Simulation summary

trirutile-type magnesium tantalate | HSE06@PBE | theoretical band gap: 4.82 eV [lab value: optical gap 4.28 eV (at an unstated temperature, from the absorption edge in transmission, on a single crystal)]
HfWVC3(11-20) slab [P3m1], 6.3 Å film | DFT-PBEsol | density of states within about 0.2 eV of the Fermi level: 0.558 states/eV per atom